{"formula": "ordered ZnSe0.5S0.5", "sg": "P-4m2", "xc": "Boltzmann equation in r²SCAN", "proportion of κL due to wave-like phonon tunnelling at 300 K (Boltzmann equation, r2SCAN) [%]": 0.00, "lattice thermal conductivity anisotropy ratio κ_max/κ_min at 300 K (BTE, r2SCAN)": 1.13, "lattice thermal conductivity along the least conductive direction at 300 K (BTE, r2SCAN) [W m⁻¹ K⁻¹]": 17.58, "⟨Γ/ω⟩ (phonon BTE, r2SCAN, 300 K) [%]": 1.40, "direction-averaged lattice contribution to the thermal conductivity at 300 K from Boltzmann transport theory at the r2SCAN level [W m⁻¹ K⁻¹]": 19.10, "mean phonon thermal conductivity κph at 300 K and 20 nm grain size calculated with the r2SCAN functional [W m⁻¹ K⁻¹]": 3.47}
{"formula": "CuAl3As2Se2", "sg": "P-4m2", "xc": "Boltzmann equation in r²SCAN", "proportion of κL due to wave-like phonon tunnelling at 300 K (Boltzmann equation, r2SCAN) [%]": 0.77, "lattice thermal conductivity anisotropy ratio κ_max/κ_min at 300 K (BTE, r2SCAN)": 2.11, "lattice thermal conductivity along the least conductive direction at 300 K (BTE, r2SCAN) [W m⁻¹ K⁻¹]": 5.92, "⟨Γ/ω⟩ (phonon BTE, r2SCAN, 300 K) [%]": 1.07, "direction-averaged lattice contribution to the thermal conductivity at 300 K from Boltzmann transport theory at the r2SCAN level [W m⁻¹ K⁻¹]": 10.29}
{"formula": "Ga5As3Se3", "sg": "Pmm2", "xc": "Boltzmann equation in r²SCAN+rVV10", "proportion of κL due to wave-like phonon tunnelling at 300 K (Boltzmann equation, r2SCAN) [%]": 0.96, "lattice thermal conductivity anisotropy ratio κ_max/κ_min at 300 K (BTE, r2SCAN)": 2.32, "lattice thermal conductivity along the least conductive direction at 300 K (BTE, r2SCAN) [W m⁻¹ K⁻¹]": 6.37, "⟨Γ/ω⟩ (phonon BTE, r2SCAN, 300 K) [%]": 0.73, "mean phonon thermal conductivity κph at 300 K calculated using r2SCAN with van der Waals corrections [W m⁻¹ K⁻¹]": 10.0}
{"formula": "high-pressure orthorhombic FeP4", "xc": "Boltzmann equation in r²SCAN", "proportion of κL due to wave-like phonon tunnelling at 300 K (Boltzmann equation, r2SCAN) [%]": 0.27, "lattice thermal conductivity anisotropy ratio κ_max/κ_min at 300 K (BTE, r2SCAN)": 1.29, "lattice thermal conductivity along the least conductive direction at 300 K (BTE, r2SCAN) [W m⁻¹ K⁻¹]": 31.31, "⟨Γ/ω⟩ (phonon BTE, r2SCAN, 300 K) [%]": 0.21, "average lattice thermal conductivity at 300 K (r2SCAN) [W m⁻¹ K⁻¹]": 35.5}
{"formula": "Ti3WN6", "sg": "Cmc2_1", "xc": "Boltzmann equation in r²SCAN", "proportion of κL due to wave-like phonon tunnelling at 300 K (Boltzmann equation, r2SCAN) [%]": 12.00, "lattice thermal conductivity anisotropy ratio κ_max/κ_min at 300 K (BTE, r2SCAN)": 2.39, "lattice thermal conductivity along the least conductive direction at 300 K (BTE, r2SCAN) [W m⁻¹ K⁻¹]": 2.74, "⟨Γ/ω⟩ (phonon BTE, r2SCAN, 300 K) [%]": 2.30, "average lattice thermal conductivity at 300 K (r2SCAN) [W m⁻¹ K⁻¹]": 5.08}
{"formula": "SnSe", "sg": "Pnma", "xc": "Boltzmann equation in r²SCAN+rVV10", "proportion of κL due to wave-like phonon tunnelling at 300 K (Boltzmann equation, r2SCAN) [%]": 4.11, "lowest directional κL at 300 K (r2SCAN+vdW) [W m⁻¹ K⁻¹]": 0.935, "mean fractional phonon linewidth ⟨Γ/ω⟩ at T = 300 K from vdW-corrected r²SCAN [%]": 1.8, "direction-averaged lattice contribution to the thermal conductivity at 300 K from Boltzmann transport theory at the r2SCAN level [W m⁻¹ K⁻¹]": 1.75, "measured": "thermal conductivity = 0.74 W/(m K) (polycrystal, 95% dense, 300 K, less the electrons' part, laser flash)"}
{"formula": "spinel CdSc2Se4", "xc": "Boltzmann equation in r²SCAN+rVV10", "proportion of κL due to wave-like phonon tunnelling at 300 K (Boltzmann equation, r2SCAN) [%]": 5.33, "lattice thermal conductivity anisotropy ratio κ_max/κ_min at 300 K (BTE, r2SCAN)": 1.00, "lattice thermal conductivity along the least conductive direction at 300 K (BTE, r2SCAN) [W m⁻¹ K⁻¹]": 4.94, "⟨Γ/ω⟩ (phonon BTE, r2SCAN, 300 K) [%]": 1.59, "direction-averaged lattice contribution to the thermal conductivity at 300 K from Boltzmann transport theory at the r2SCAN level [W m⁻¹ K⁻¹]": 4.94}
{"formula": "GaSb", "xc": "Boltzmann equation in r²SCAN+rVV10", "proportion of κL due to wave-like phonon tunnelling at 300 K (Boltzmann equation, r2SCAN) [%]": 0.00, "lattice thermal conductivity anisotropy ratio κ_max/κ_min at 300 K (BTE, r2SCAN)": 1.00, "lattice thermal conductivity along the least conductive direction at 300 K (BTE, r2SCAN) [W m⁻¹ K⁻¹]": 37.15, "⟨Γ/ω⟩ (phonon BTE, r2SCAN, 300 K) [%]": 0.50, "direction-averaged lattice contribution to the thermal conductivity at 300 K from Boltzmann transport theory at the r2SCAN level [W m⁻¹ K⁻¹]": 37.15, "measured": "thermal conductivity = 0.35 W/(cm K), or 35 W/(m K) (cubic, 298 K)"}
{"formula": "BiIrSe", "sg": "P213", "xc": "Boltzmann equation in r²SCAN+rVV10", "proportion of κL due to wave-like phonon tunnelling at 300 K (Boltzmann equation, r2SCAN) [%]": 0.49, "lattice thermal conductivity anisotropy ratio κ_max/κ_min at 300 K (BTE, r2SCAN)": 1.00, "lattice thermal conductivity along the least conductive direction at 300 K (BTE, r2SCAN) [W m⁻¹ K⁻¹]": 13.93, "⟨Γ/ω⟩ (phonon BTE, r2SCAN, 300 K) [%]": 0.29, "direction-averaged lattice contribution to the thermal conductivity at 300 K from Boltzmann transport theory at the r2SCAN level [W m⁻¹ K⁻¹]": 13.93}
{"formula": "ZnAlON", "sg": "Pmc2_1", "xc": "Boltzmann equation in r²SCAN", "proportion of κL due to wave-like phonon tunnelling at 300 K (Boltzmann equation, r2SCAN) [%]": 0.65, "lattice thermal conductivity anisotropy ratio κ_max/κ_min at 300 K (BTE, r2SCAN)": 1.30, "κ_lat along the lowest-conductivity axis (T = 300 K, r²SCAN) [W m⁻¹ K⁻¹]": 22.2, "⟨Γ/ω⟩ (phonon BTE, r2SCAN, 300 K) [%]": 1.04, "direction-averaged lattice contribution to the thermal conductivity at 300 K from Boltzmann transport theory at the r2SCAN level [W m⁻¹ K⁻¹]": 25.65}
{"formula": "Th(TeO3)2", "sg": "P2_1/c", "xc": "Boltzmann equation in r²SCAN", "proportion of κL due to wave-like phonon tunnelling at 300 K (Boltzmann equation, r2SCAN) [%]": 20.22, "lattice thermal conductivity anisotropy ratio κ_max/κ_min at 300 K (BTE, r2SCAN)": 1.37, "lattice thermal conductivity along the least conductive direction at 300 K (BTE, r2SCAN) [W m⁻¹ K⁻¹]": 1.25, "⟨Γ/ω⟩ (phonon BTE, r2SCAN, 300 K) [%]": 2.90, "average lattice thermal conductivity at 300 K (r2SCAN) [W m⁻¹ K⁻¹]": 1.53}
{"formula": "CaSc9ZrO15(BO3)", "sg": "P6_3/m", "xc": "Boltzmann equation in r²SCAN", "proportion of κL due to wave-like phonon tunnelling at 300 K (Boltzmann equation, r2SCAN) [%]": 34.48, "lattice thermal conductivity anisotropy ratio κ_max/κ_min at 300 K (BTE, r2SCAN)": 1.57, "lattice thermal conductivity along the least conductive direction at 300 K (BTE, r2SCAN) [W m⁻¹ K⁻¹]": 2.26, "r2SCAN average phonon linewidth-to-frequency ratio at 300 K [%]": 3.0, "average lattice thermal conductivity at 300 K (r2SCAN) [W m⁻¹ K⁻¹]": 2.69}
{"formula": "Sm2TlTe", "sg": "Cmcm", "xc": "Boltzmann equation in r²SCAN", "proportion of κL due to wave-like phonon tunnelling at 300 K (Boltzmann equation, r2SCAN) [%]": 2.00, "⟨Γ/ω⟩ (phonon BTE, r2SCAN, 300 K) [%]": 0.90}
{"formula": "ordered Cd0.5Zn0.5SnAs2", "sg": "I-4", "xc": "Boltzmann equation in r²SCAN+rVV10", "proportion of κL due to wave-like phonon tunnelling at 300 K (Boltzmann equation, r2SCAN) [%]": 1.00, "lattice thermal conductivity anisotropy ratio κ_max/κ_min at 300 K (BTE, r2SCAN)": 1.00, "lattice thermal conductivity along the least conductive direction at 300 K (BTE, r2SCAN) [W m⁻¹ K⁻¹]": 10.16, "⟨Γ/ω⟩ (phonon BTE, r2SCAN, 300 K) [%]": 1.30, "mean phonon thermal conductivity κph at 300 K calculated using r2SCAN with van der Waals corrections [W m⁻¹ K⁻¹]": 10.2}
{"formula": "In2Se3", "sg": "Cc", "xc": "Boltzmann equation in r²SCAN+rVV10", "proportion of κL due to wave-like phonon tunnelling at 300 K (Boltzmann equation, r2SCAN) [%]": 3.92, "lattice thermal conductivity anisotropy ratio κ_max/κ_min at 300 K (BTE, r2SCAN)": 1.63, "lattice thermal conductivity along the least conductive direction at 300 K (BTE, r2SCAN) [W m⁻¹ K⁻¹]": 1.69, "⟨Γ/ω⟩ (phonon BTE, r2SCAN, 300 K) [%]": 1.60, "direction-averaged lattice contribution to the thermal conductivity at 300 K from Boltzmann transport theory at the r2SCAN level [W m⁻¹ K⁻¹]": 2.23, "measured": "In2Se3 (α): thermal conductivity = 1.05 W/(m K) (300 K)"}
{"formula": "CaNb2O4", "sg": "Pbcm", "xc": "Boltzmann equation in r²SCAN", "proportion of κL due to wave-like phonon tunnelling at 300 K (Boltzmann equation, r2SCAN) [%]": 1.36, "lattice thermal conductivity anisotropy ratio κ_max/κ_min at 300 K (BTE, r2SCAN)": 3.03, "κ_lat along the lowest-conductivity axis (T = 300 K, r²SCAN) [W m⁻¹ K⁻¹]": 11.52, "⟨Γ/ω⟩ (phonon BTE, r2SCAN, 300 K) [%]": 0.55, "direction-averaged lattice contribution to the thermal conductivity at 300 K from Boltzmann transport theory at the r2SCAN level [W m⁻¹ K⁻¹]": 26.17}
{"formula": "MgNiGe2O6", "sg": "C2/c", "xc": "Boltzmann equation in r²SCAN", "proportion of κL due to wave-like phonon tunnelling at 300 K (Boltzmann equation, r2SCAN) [%]": 3.21, "⟨Γ/ω⟩ (phonon BTE, r2SCAN, 300 K) [%]": 1.20}
{"formula": "Ca4Ta2O9", "sg": "P-3c1", "xc": "Boltzmann equation in r²SCAN+rVV10", "proportion of κL due to wave-like phonon tunnelling at 300 K (Boltzmann equation, r2SCAN) [%]": 9.66, "lattice thermal conductivity anisotropy κ_max/κ_min at 300 K (dispersion-corrected r2SCAN)": 1.08, "lowest directional κL at 300 K (r2SCAN+vdW) [W m⁻¹ K⁻¹]": 5.17, "mean fractional phonon linewidth ⟨Γ/ω⟩ at T = 300 K from vdW-corrected r²SCAN [%]": 1.9, "direction-averaged lattice contribution to the thermal conductivity at 300 K from Boltzmann transport theory at the r2SCAN level [W m⁻¹ K⁻¹]": 5.32}
{"formula": "Sm2(CN2)3", "sg": "C2/m", "xc": "Boltzmann equation in r²SCAN", "proportion of κL due to wave-like phonon tunnelling at 300 K (Boltzmann equation, r2SCAN) [%]": 2.59, "lattice thermal conductivity anisotropy ratio κ_max/κ_min at 300 K (BTE, r2SCAN)": 1.97, "lattice thermal conductivity along the least conductive direction at 300 K (BTE, r2SCAN) [W m⁻¹ K⁻¹]": 5.73, "r2SCAN average phonon linewidth-to-frequency ratio at 300 K [%]": 1.8, "average lattice thermal conductivity at 300 K (r2SCAN) [W m⁻¹ K⁻¹]": 8.01}
{"formula": "ZnPo", "sg": "F-43m", "xc": "Boltzmann equation in r²SCAN", "proportion of κL due to wave-like phonon tunnelling at 300 K (Boltzmann equation, r2SCAN) [%]": 0.87, "lattice thermal conductivity anisotropy ratio κ_max/κ_min at 300 K (BTE, r2SCAN)": 1.00, "lattice thermal conductivity along the least conductive direction at 300 K (BTE, r2SCAN) [W m⁻¹ K⁻¹]": 10.38, "⟨Γ/ω⟩ (phonon BTE, r2SCAN, 300 K) [%]": 0.96, "average lattice thermal conductivity at 300 K (r2SCAN) [W m⁻¹ K⁻¹]": 10.4}
{"formula": "defect chalcopyrite CdAl2Se4", "xc": "Boltzmann equation in r²SCAN+rVV10", "proportion of κL due to wave-like phonon tunnelling at 300 K (Boltzmann equation, r2SCAN) [%]": 1.12, "lattice thermal conductivity anisotropy ratio κ_max/κ_min at 300 K (BTE, r2SCAN)": 1.03, "lattice thermal conductivity along the least conductive direction at 300 K (BTE, r2SCAN) [W m⁻¹ K⁻¹]": 4.71, "⟨Γ/ω⟩ (phonon BTE, r2SCAN, 300 K) [%]": 1.02, "direction-averaged lattice contribution to the thermal conductivity at 300 K from Boltzmann transport theory at the r2SCAN level [W m⁻¹ K⁻¹]": 4.76}
{"formula": "TaBO4", "sg": "I4_1/amd", "xc": "Boltzmann equation in r²SCAN", "proportion of κL due to wave-like phonon tunnelling at 300 K (Boltzmann equation, r2SCAN) [%]": 1.00, "lattice thermal conductivity anisotropy ratio κ_max/κ_min at 300 K (BTE, r2SCAN)": 1.20, "lattice thermal conductivity along the least conductive direction at 300 K (BTE, r2SCAN) [W m⁻¹ K⁻¹]": 43.13, "r2SCAN average phonon linewidth-to-frequency ratio at 300 K [%]": 0.6, "average lattice thermal conductivity at 300 K (r2SCAN) [W m⁻¹ K⁻¹]": 46.02}
{"formula": "Ge3Te4", "sg": "R-3m", "xc": "Boltzmann equation in r²SCAN+rVV10", "proportion of κL due to wave-like phonon tunnelling at 300 K (Boltzmann equation, r2SCAN) [%]": 8.77, "mean fractional phonon linewidth ⟨Γ/ω⟩ at T = 300 K from vdW-corrected r²SCAN [%]": 2.6}
{"formula": "zinc-blende ZnS", "sg": "F-43m", "xc": "Boltzmann equation in r²SCAN", "proportion of κL due to wave-like phonon tunnelling at 300 K (Boltzmann equation, r2SCAN) [%]": 1.07, "lattice thermal conductivity anisotropy ratio κ_max/κ_min at 300 K (BTE, r2SCAN)": 1.00, "lattice thermal conductivity along the least conductive direction at 300 K (BTE, r2SCAN) [W m⁻¹ K⁻¹]": 36.06, "r2SCAN average phonon linewidth-to-frequency ratio at 300 K [%]": 1.8, "direction-averaged lattice contribution to the thermal conductivity at 300 K from Boltzmann transport theory at the r2SCAN level [W m⁻¹ K⁻¹]": 36.06, "measured": "thermal conductivity = 27 W/(m K) (300 K)"}
{"formula": "spinel Mg2GeO4", "xc": "Boltzmann equation in r²SCAN", "proportion of κL due to wave-like phonon tunnelling at 300 K (Boltzmann equation, r2SCAN) [%]": 2.00, "lattice thermal conductivity anisotropy ratio κ_max/κ_min at 300 K (BTE, r2SCAN)": 1.00, "lattice thermal conductivity along the least conductive direction at 300 K (BTE, r2SCAN) [W m⁻¹ K⁻¹]": 34.25, "⟨Γ/ω⟩ (phonon BTE, r2SCAN, 300 K) [%]": 0.76, "average lattice thermal conductivity at 300 K (r2SCAN) [W m⁻¹ K⁻¹]": 34.25}
{"formula": "Bi2Te", "sg": "P-3m1", "xc": "Boltzmann equation in r²SCAN+rVV10", "proportion of κL due to wave-like phonon tunnelling at 300 K (Boltzmann equation, r2SCAN) [%]": 6.19, "mean fractional phonon linewidth ⟨Γ/ω⟩ at T = 300 K from vdW-corrected r²SCAN [%]": 1.5}
{"formula": "Li2Zn2W2O9", "sg": "P-3c1", "xc": "Boltzmann equation in r²SCAN+rVV10", "proportion of κL due to wave-like phonon tunnelling at 300 K (Boltzmann equation, r2SCAN) [%]": 25.25, "lattice thermal conductivity anisotropy κ_max/κ_min at 300 K (dispersion-corrected r2SCAN)": 1.09, "lowest directional κL at 300 K (r2SCAN+vdW) [W m⁻¹ K⁻¹]": 1.84, "mean fractional phonon linewidth ⟨Γ/ω⟩ at T = 300 K from vdW-corrected r²SCAN [%]": 5.7, "direction-averaged lattice contribution to the thermal conductivity at 300 K from Boltzmann transport theory at the r2SCAN level [W m⁻¹ K⁻¹]": 1.96}
{"formula": "Ag2MgSiSeS3", "sg": "Cm", "xc": "Boltzmann equation in r²SCAN", "proportion of κL due to wave-like phonon tunnelling at 300 K (Boltzmann equation, r2SCAN) [%]": 19.14, "lattice thermal conductivity anisotropy ratio κ_max/κ_min at 300 K (BTE, r2SCAN)": 1.68, "lattice thermal conductivity along the least conductive direction at 300 K (BTE, r2SCAN) [W m⁻¹ K⁻¹]": 0.68, "⟨Γ/ω⟩ (phonon BTE, r2SCAN, 300 K) [%]": 5.41, "average lattice thermal conductivity at 300 K (r2SCAN) [W m⁻¹ K⁻¹]": 0.884}
{"formula": "TiGe2O6", "sg": "C2/c", "xc": "Boltzmann equation in r²SCAN", "proportion of κL due to wave-like phonon tunnelling at 300 K (Boltzmann equation, r2SCAN) [%]": 13.75, "lattice thermal conductivity anisotropy ratio κ_max/κ_min at 300 K (BTE, r2SCAN)": 1.96, "lattice thermal conductivity along the least conductive direction at 300 K (BTE, r2SCAN) [W m⁻¹ K⁻¹]": 2.48, "⟨Γ/ω⟩ (phonon BTE, r2SCAN, 300 K) [%]": 2.74, "average lattice thermal conductivity at 300 K (r2SCAN) [W m⁻¹ K⁻¹]": 3.4}
{"formula": "NaSrAs", "sg": "P-62m", "xc": "Boltzmann equation in r²SCAN", "proportion of κL due to wave-like phonon tunnelling at 300 K (Boltzmann equation, r2SCAN) [%]": 5.85, "κph anisotropy (most conductive over least conductive direction) at T = 300 K in r2SCAN": 1.33, "κ_lat along the lowest-conductivity axis (T = 300 K, r²SCAN) [W m⁻¹ K⁻¹]": 2.30, "r2SCAN average phonon linewidth-to-frequency ratio at 300 K [%]": 1.3, "direction-averaged lattice contribution to the thermal conductivity at 300 K from Boltzmann transport theory at the r2SCAN level [W m⁻¹ K⁻¹]": 2.55}
{"formula": "SrCdGa4O8", "sg": "Imm2", "xc": "Boltzmann equation in r²SCAN", "proportion of κL due to wave-like phonon tunnelling at 300 K (Boltzmann equation, r2SCAN) [%]": 35.44, "κph anisotropy (most conductive over least conductive direction) at T = 300 K in r2SCAN": 1.19, "κ_lat along the lowest-conductivity axis (T = 300 K, r²SCAN) [W m⁻¹ K⁻¹]": 1.24, "r2SCAN average phonon linewidth-to-frequency ratio at 300 K [%]": 7.5, "direction-averaged lattice contribution to the thermal conductivity at 300 K from Boltzmann transport theory at the r2SCAN level [W m⁻¹ K⁻¹]": 1.39}
{"formula": "Te2O5", "sg": "P2_1", "xc": "Boltzmann equation in r²SCAN", "proportion of κL due to wave-like phonon tunnelling at 300 K (Boltzmann equation, r2SCAN) [%]": 3.22, "lattice thermal conductivity anisotropy ratio κ_max/κ_min at 300 K (BTE, r2SCAN)": 3.08, "lattice thermal conductivity along the least conductive direction at 300 K (BTE, r2SCAN) [W m⁻¹ K⁻¹]": 2.94, "⟨Γ/ω⟩ (phonon BTE, r2SCAN, 300 K) [%]": 1.55, "direction-averaged lattice contribution to the thermal conductivity at 300 K from Boltzmann transport theory at the r2SCAN level [W m⁻¹ K⁻¹]": 6.33}